the barium strontium cobalt oxide BaSr$_{2}$Co$_{3}$O$_{6}$ (C2) was studied in r²SCAN, where its largest spin moment on one atom equals 2.456 μB.

Within PBEsol, Co5Pt4Ni (P3m1) is found to have a largest spin moment on one atom of 1.931 μB.

the nickel aluminum chloride NiAlCl$_{6}$ (C2/m) ((100) in-plane biaxial strain of +1.5%) was studied in HSEsol, where its largest spin moment on one atom equals 0.944 μB.

Within MS1, the calcium manganese nitride Ca$_{3}$MnN$_{3}$ (Cmcm) (remark: not the ground state) is found to have a largest spin moment on one atom of 1.696 μB.

ilmenite NiTiO3 (R-3) (+2% uniaxial strain along [0001], other dimensions held) was studied in r²SCAN, where its largest spin moment on one atom equals 1.652 μB, its energy relative to the unstrained cell equals 3.163 meV/atom and its uniaxial stress, positive in tension equals 5.573 GPa. Experimentally, unstrained NiTiO3 (trigonal, R-3) has an ordered moment of 2.2 μB (for Ni, 4.2 K).

Within HSE06, the copper zinc vanadium sulfide Cu$_{2}$ZnVS$_{4}$ (I$\bar{4}$2m) (in the Cu$_{2}$ZnSnS$_{4}$ lattice) is found to have a largest spin moment on one atom of 1.266 μB.

Hf2VS2Se4 (Cm) (+1% biaxial strain in the (001) plane) was studied in HSE06+D3(BJ), where its largest spin moment on one atom equals 1.243 μB.

Within HSE06, USSe (Pnma) (+0.5% axial strain in the [100] direction) is found to have a largest spin moment on one atom of 1.913 μB.

Sr3HfTiMnO9 (P3m1) was studied in PBEsol, where its largest spin moment on one atom equals 2.626 μB.

ilmenite-type manganese metagermanate (R$\bar{3}$) ((0001) in-plane biaxial strain of -1.5%) was studied in r2SCAN+rVV10, where its largest spin moment on one atom equals 4.493 μB. When unstrained MnGeO3 (R-3) is measured, the ordered moment is 4.6 μB (for Mn, 4.2 K, time-of-flight neutron powder diffraction).

the manganese platinum selenide MnPt$_{2}$Se$_{6}$ (C2/m) (moments aligned ferromagnetically) was studied in LDA, where its largest spin moment on one atom equals 2.966 μB.

the potassium iron selenide KFeSe$_{2}$ (C2/c) ((001) in-plane biaxial strain of -0.75%) was studied in AM05, where its largest spin moment on one atom equals 2.958 μB. When unstrained KFeSe2 (C2/c) is measured, the ordered moment is 3 μB (for Fe, moment perpendicular to chain).

manganese(II) oxide (MnO) (P6$_{3}$mc) (in the CdO lattice) was studied in PBEsol, where its largest spin moment on one atom equals 4.477 μB. As measured, unstrained MnO (Fm-3m) has an ordered moment of 4.79 μB (for Mn).

Within LAK, CoAl2SeO8 (Cmmm) is found to have a largest spin moment on one atom of 0.741 μB.

Within r2SCAN0, the palladium nickel fluoride PdNiF$_{6}$ (R$\bar{3}$) (udud magnetic order) is found to have a largest spin moment on one atom of 1.792 μB and an energy relative to the parallel start of 1.500 meV per Ni atom.

trigonal VWS3Se (P3m1) (at 6 GPa) was studied in HISS, where its largest spin moment on one atom equals 1.161 μB.

the lead vanadium sulfide PbVS$_{3}$ (Cmc2$_{1}$) (ferromagnetic (001) sheets with alternating magnetization) was studied in PBEsol, where its largest spin moment on one atom equals 0.695 μB and its energy relative to the ferromagnetic start equals 15.20 meV per V atom.

Within rVV10, neptunyl fluoride (NpO$_{2}$F$_{2}$) (R$\bar{3}$m) is found to have a largest spin moment on one atom of 0.785 μB.

NiSbO2 (C2221) (spins ferromagnetic) was studied in HSE06, where its largest spin moment on one atom equals 0.986 μB.

Within MVS, the chromium nickel arsenide CrNi$_{6}$As (P4/mmm) (in the CrNi$_{6}$Sb lattice) is found to have a largest spin moment on one atom of 3.056 μB.

the manganese cobalt indium nitride Mn$_{2}$CoInN (P4/mmm) was studied in sX-LDA, where its largest spin moment on one atom equals 4.162 μB.

Within mTASK, the barium nickel nitride Ba$_{2}$NiN$_{2}$ (I4/mmm) is found to have a largest spin moment on one atom of 1.164 μB.

C4H12CuN2O4 (P21/c) (at 2 GPa) was studied in PBEsol+U+SOC, where its largest spin moment on one atom equals 0.637 μB and its largest orbital moment on one atom, in size equals 0.038 μB.

Within PBEsol+SOC, the magnesium iridium fluoride MgIrF$_{6}$ (R$\bar{3}$) is found to have a largest spin moment on one atom of 0.212 μB and a largest orbital moment on one atom, in size of 0.461 μB.